DFT results

We ran PET-OMat-S (machine-learned potential) on SrLa₂Cu (P4mm) and found that its G_Hill is 14.53 GPa, its Young's modulus E in the Hill approximation is 36.16 GPa, its elastic stiffness c11 is 47.74 GPa, its elastic stiffness c12 is 13.09 GPa, its elastic stiffness c13 is 13.51 GPa and its elastic stiffness c33 is 37.46 GPa. When BaSrScNbO₆ (Cm) (ε_biax = +0.5% in the (001) plane) is calculated with G0W0+BSE, the binding energy of the lowest zero-momentum exciton is 0.547 eV and the 589 nm refractive index with excitonic contributions included is 2.228. When PbGeSi₆ (R3m) is calculated with hybrid DFT (HSE06), the calculated E_gap is 0.26 eV. We ran DFT (PBEsol) on ScAgS₂ (P3m1) and found that its elastic stiffness c13 is 65.08 GPa, its elastic stiffness c33 is 126.6 GPa, its elastic stiffness c44 is 13.82 GPa, its ν (Hill average) is 0.376, its longitudinal sound velocity v_l (polycrystalline) is 4.926 km s⁻¹ and its transverse sound velocity v_t of the polycrystalline aggregate is 2.195 km s⁻¹. When MgCN2 (P63/mmc) (-2.4% uniaxial strain along [1-100]) is calculated with DFT (r2SCAN), the V/N is 10.6 Å³ per atom. We ran DFT (PBEsol) on LaNiSi2 (R3m) and found that its calculated E_gap is 0.00 eV. When Al₃PAs₂ (P3m1) (+2% axial strain along [1-100] at fixed cross-section) is calculated with DFT (PBEsol), the elastic strain energy is 3.722 meV atom⁻¹ and the uniaxial stress (+ tensile, − compressive) is 2.706 GPa. When ScGaAl₂N₄ (Pm) is calculated with PET-MAD-S 1.6 (machine-learned potential), the G_Hill is 88.29 GPa, the Young's modulus E in the Hill approximation is 227.7 GPa, the ν (Hill average) is 0.289, the longitudinal sound velocity v_l (polycrystalline) is 8.599 km s⁻¹, the transverse sound velocity v_t of the polycrystalline aggregate is 4.682 km s⁻¹ and the Θ_D (elastic) is 687.3 K. We ran DFT (PBEsol) on LaSc₂InN₄ (I4/mmm) (remark: without LO-TO splitting) and found that its maximum zone-center phonon frequency (no LO-TO splitting) is 540 cm^-1. We ran hybrid DFT (HSE06) on NaO3 (P21) (remark: doubtful: it relaxed to a cell whose proportions differ from the given one's by over 8%) and found that its formation enthalpy is -0.31 eV atom⁻¹. We ran LAK on Pt₂IBr₃ (P1) (ε_biax = -3% in the (001) plane, all other strains zero) and found that its calculated E_gap is 1.54 eV. When BAl₂N₃ (Cc) is calculated with DFT (r2SCAN), the frequency of the lowest Γ-point optical mode (negative values denote imaginary frequencies) is 258.4 cm^-1, the mean clamped-ion dielectric constant is 4.483 and the zero-frequency electronic refractive index (directional average) is 2.117. We ran DFT (r2SCAN) on La3O4Br (P4/mmm) and found that its average electron effective mass is 0.53 mₑ. We ran DFT (PBEsol) on Hg₂ZnSTe₂ (Cm) and found that its V/N is 28.9 Å³ per atom. When Pt₄Ge₄Te₃S (R3) is calculated with DFT (r2SCAN), the maximum zone-centre vibrational frequency of the computational cell is 280.6 cm^-1 and the mixing energy relative to PtGeTe and PtGeS in the P213 structure is 46.05 meV atom⁻¹. We ran DFT (PBEsol) on In3AlN2P2 (Cm) and found that its V/N is 18.7 Å³ per atom. We ran DFT (r2SCAN) on AgScZr₂ (Pmm2) (lattice parameters set to MgScZr₂ values) and found that its nearest-neighbor distance averaged over all atoms is 3.115 Å and its mean distance between the silver site and the 12 closest atoms is 3.220 Å. We ran hybrid DFT (HSE06) on In₂TaAsO₈ (Cmmm) and found that its V/N is 11.6 Å³ per atom. When Al3BP3As (Pmm2) is calculated with GFN1-xTB (tight binding) (remark: without LO-TO splitting), the maximum zone-center phonon frequency (no LO-TO splitting) is 548 cm^-1. We ran MACE-MPA-0 (machine-learned potential) on ScAl₂Ga₂N₅ (R3m) and found that its formation enthalpy is -1.06 eV atom⁻¹. We ran PET-OMAD-S (machine-learned potential) on GeSiC₂ (R3m) and found that its mean κ_lat (T = 300 K) is 176.9 W/(m K), its κ_L perpendicular to c at 300 K is 204.1 W/(m K), its c-axis κ_lat at 300 K is 122.4 W/(m K) and its mean κ_lat of the monoisotopic crystal at T = 300 K is 237.4 W/(m K). When Ba₃ZnN₂O (P4/mmm) is calculated with GW (G0W0@HSE06), the calculated E_gap is 1.51 eV. When SrZn4Pd (P-6m2) is calculated with SevenNet-l3i5 (machine-learned potential), the bulk modulus is 65 GPa. When Ag2GaBSSe3 (P1) (-1% biaxial strain in the (001) plane) is calculated with DFT (PBEsol), the V/N is 20.3 Å³ per atom. When SnSe2O6 (P21/c) is calculated with hybrid DFT (HSE06), the frequency of the lowest Γ-point optical mode (negative values denote imaginary frequencies) is 30.23 cm^-1. When Zn₃MoO₆ (R3) is calculated with OFR2, the calculated lowest direct bandgap is 1.786 eV. When In₃Al₃Sb₂As₄ (P3m1) (ε_biax = -3% in the (11-20) plane) is calculated with hybrid DFT (HSE06), the V/N is 26.7 Å³ per atom. We ran DFT (r2SCAN) on Hf₃TiO₈ (C2/m) (ε_biax = -2.4% in the (001) plane) and found that its first-shell O bond distance (max.) is 2.091 Å and its strain perpendicular to the (001) plane is 2.870 %. When Ga₃AlP₃Sb (Amm2) is calculated with vdW-DF2, the V/N is 25.0 Å³ per atom. When AgAlSe2 (P3m1) (on the lattice of AgAlS2) is calculated with HSE03, the calculated lowest direct bandgap is 2.338 eV. In experiments on unstrained AgAlSe2 (I-42d), the band gap is 2.7 eV (powder, diffuse reflectance). When YWN3 (Pm) is calculated with hybrid DFT (HSE06), the average electron effective mass is 0.32 mₑ. When cubic BAs is calculated with DFT (r2SCAN), the G_Hill is 136.8 GPa, the Young's modulus E in the Hill approximation is 310.9 GPa, the elastic stiffness c11 is 290.3 GPa, the elastic stiffness c12 is 68.18 GPa, the elastic stiffness c44 is 157.3 GPa and the maximum zone-centre vibrational frequency of the computational cell is 739.1 cm^-1. Experimentally, BAs (F-43m) has a shear modulus of 128 GPa (zinc blende, single crystal, from measured elastic constants), a Young's modulus of 388 GPa (cubic, single crystal), a C11 of 285 GPa (cubic, single crystal, 298 K), a C12 of 76 GPa (single crystal, 295 K, picosecond interferometry) and a C44 of 149 GPa (zinc blende, single crystal, 300 K, picosecond ultrasonics with literature bulk modulus).